PET-OMat-S (machine-learned potential) gives MoCo2 [P6_3/mmc] a bulk modulus of 198 GPa.

PET-OMat-S (machine-learned potential) gives MoSn3S8 [R-3m] (remark: not the ground state) a bulk modulus of 33 GPa.

MACE-MPA-0 (machine-learned potential) predicts that LaGe3 [Pm-3m] has a bulk modulus of 73 GPa.

DFT (LDA) gives ordered In0.25Al0.75Sb [P-4m2] a bulk modulus of 54 GPa.

PET-OMat-S (machine-learned potential) gives SnCSi6 [R3m] a bulk modulus of 90 GPa.

PET-OMAD-S (machine-learned potential) gives BaHg [Pm-3m] a bulk modulus of 27 GPa.

PET-OMat-S (machine-learned potential) predicts that Ta2TiVGe4 [P2/m] has a bulk modulus of 142 GPa.

vdW-DF-C09 gives SrH2 [Pnma] (fixed BaH2 cell) a bulk modulus of 15 GPa. As measured, SrH2 (P63/mmc) has a bulk modulus of 42.4 GPa (extrapolated to zero pressure from above about 7 GPa, at room temperature, by x-ray diffraction under compression, on a powder).